First-principles data

When InAl3S4 in P63mc (+1% biaxial strain in the (0001) plane) is calculated with HSE06+D3, the volume is 24 Å³ per atom. We ran r²SCAN on 2H-GaAs and found that its hole effective mass (harmonic mean over directions) is 0.140 m_0. As measured, GaAs (F-43m) has a hole mass of 0.5 m_e (averaged). When Y6ScAlN8 in P2/m is calculated with HSE, the average distance from the Al site to its 6 nearest neighbors is 2.261 Å. We ran HSEsol on inverse Heusler Mn2CoAl (remark: doubtful) and found that its magnetic moment per atom is 0.5 μB/atom. In the lab, it shows a saturation moment per atom of 0.5 μB (polycrystal, 5 K, SQUID magnetometry).